DFT results

CaSbO4 (space group P-1), O-site Cl (ClO) (site 2 of 4), 1 out of 16; HSE06; unit-cell edge length a 5.237 Å; lattice parameter b 5.617 Å; length of lattice vector c 6.346 Å; avg. dopant–NN distance 2.689 Å; relative change in volume per atom 3.318 %
Mn5Si3-type pentaniobium trisilicide, Si-site Mn (MnSi), 1 out of 12; PBEsol; DOS within ~0.4 eV of EF 0.732 states/eV per atom
Al2Ag2Ba (space group I4/mmm); r2SCAN; unit-cell edge length a 4.482 Å; length of lattice vector c 11.90 Å
PtPd4Bi (space group C2/m), (010) surface, 8.5 Å film; rev-vdW-DF2; DOS within ~0.2 eV of EF 1.016 states/eV per atom
TiHf2Se6 (space group P-31m), freestanding sheet, 2 layers thick; rVV10; valence band maximum below the vacuum level 5.51 eV
In5Al2As7 (space group I-4m2), Cd substituting for In (site 3 of 3), 1 in 10; r2SCAN+D3(BJ) (remark: doubtful: the moment doesn't fit the electron count, so bands are partly filled on this k-mesh); net spin magnetization integrated over the cell 0.524 μ_B; largest on-site spin moment 0.067 μ_B
GaZn3Pt4Ca2 (space group P-4m2); HSE06; DOS within ~0.4 eV of EF 0.267 states/eV per atom
ZnCdN12 (space group P1); r2SCAN (remark: doubtful); hole eff. mass (directional harmonic avg.) 3.164 m₀
Al16WMoTa2Ti4 (space group Pm); LDA (remark: doubtful: it includes the strain energy of another functional's geometry); ΔEf -0.29 eV atom⁻¹
reidite (zirconium silicate), Zr-site Sb (SbZr), 1 out of 4; sX-LDA; calculated width of the largest electronic gap close to EF 2.440 eV; calculated energy gap between occupied and unoccupied states 0.333 eV; net spin magnetization integrated over the cell 0.997 μ_B; largest on-site spin moment 0.389 μ_B; vs observed: undoped ZrSiO4 (body-centred tetragonal, I41/amd): band gap 6.5 eV (approximate)
BaSiF6 (barium hexafluorosilicate) (space group Fm-3m); r2SCAN; volume 19.6 Å3/atom; vs observed: BaSiF6 (R-3m): volume 13.08 Å³/atom (diffraction)
(001)-oriented Cu6PdPt5 surface (space group P2/m), 13.0 Å thick layer; PBEsol; DOS within ~0.2 eV of EF 0.971 states/eV per atom
Zr3NbS8 (space group R-3m), sheet, 2 layers; HSE06; DOS within ~0.2 eV of EF 0.370 states/eV per atom
delta-Al3Ni2 (space group P-3m1), Sb substituting for Al (6-fold site), 1 in 18; LDA (remark: doubtful: it includes the strain energy of another functional's geometry); ΔE_sub 1.28 eV
(100)-oriented Pb4CaS5 surface (space group Immm), 8.3 Å thick layer; PBEsol; electron affinity χ 3.01 eV
VW2GeSi5 (space group I4mm); rMS-RPBEl (remark: doubtful: it includes the strain energy of another functional's geometry); ΔEf -0.31 eV atom⁻¹
WSrBa2O6 (space group C2/m), O-site P (PO) (5-fold site), 1 out of 24; r2SCAN; ΔE_sub 6.55 eV
γ-molybdenum monocarbide, Mo-site Ca (CaMo), 1 out of 18; r2SCAN; DOS within ~0.4 eV of EF 0.353 states/eV per atom
Cs2Na2MgCd3Sb4 (space group Cm); PBEsol; E_mix (ref. CsNaCd2Sb2 and CsNaMg2Sb2, both P-3m1) 0.399 meV/atom
(100)-oriented RhFe2Cr surface (space group I4/mmm), 7.2 Å thick layer; PET-OMat-S (machine-learned potential); surface formation energy 2.42 J/m²
UFe5Si3 (space group P4/mmm), neutral Fe vacancy (14-fold site), 36-atom cell; PBEsol (remark: doubtful); average outward displacement of the defect's nearest neighbors -0.015 Å; maximum atomic displacement in the host lattice 0.044 Å
AlCo2Zr (space group Fm-3m), Al-site Ga (GaAl), 1 out of 8; r2SCAN+rVV10; DOS within ~0.4 eV of EF 0.422 states/eV per atom; spin polarization near the Fermi level 60.61 %; net spin magnetization integrated over the cell 8.009 μ_B; largest on-site spin moment 0.788 μ_B
NaFeO6I (space group P312), (11-20) surface, 7.5 Å film; HISS (remark: doubtful); electron affinity χ 8.55 eV
AgNa4I5 (space group R-3m); PBEsol (remark: without LO-TO splitting); highest optical phonon frequency at Γ 178 cm⁻¹
Hf2MoSi2 (space group P4/mbm); WC; DOS within ~0.4 eV of EF 0.366 states/eV per atom
Zr3Cr2N5 (space group C2/m); PET-OMat-S (machine-learned potential); ΔEf -1.21 eV atom⁻¹
ZrCaP2O8 (space group C2/m); HSE06; volume 13.3 Å3/atom
In4Cu2AuNi5 (space group P3m1), Cu-site Ag (AgCu) (next to 3 Au, 5 In and 6 Ni), 1 out of 6; PBEsol; DOS within ~0.4 eV of EF 0.517 states/eV per atom
(11-20)-oriented ZrHfSbAs surface (space group P-6m2), 9.7 Å thick layer; PBEsol; calculated VBM–CBM gap 0.00 eV
SrMg2Pd (space group Cmcm), neutral H interstitial, 32-atom cell; r2SCAN; DOS within ~0.4 eV of EF 0.506 states/eV per atom
HfGeO4 (hafnium germanate) (space group P4/nbm), (100) surface, 10.2 Å thick layer; PBEsol; surface formation energy 1.10 J/m²
TiNi5, (010) film, about 10 Å thick, with Au for the outermost Ni; PBEsol (remark: doubtful); out-of-plane distance between the outermost atoms 11.15 Å